Computed values

Compound, Symmetry, Case, Theory, Volume [Å³ per atom], lab value
Cs2Rb2OI2, I4/mmm, -, GGA-PBEsol, 42, -
Ba3Au2Zn2As4, P-3m1, -1.5% uniaxial strain along [1-100], SevenNet-l3i5 (machine-learned potential), 27, -
monoclinic As₂Te₃, -, -, PET-MAD-S 1.6+D3(BJ) (machine-learned potential), 29, volume 28.25 Å³/atom (diffraction)
L10 NiFe, P4/mmm, +3% uniaxial strain along [100], EAM (force field), 10, unstrained NiFe (P4/mmm): volume 11.49 Å³/atom (diffraction)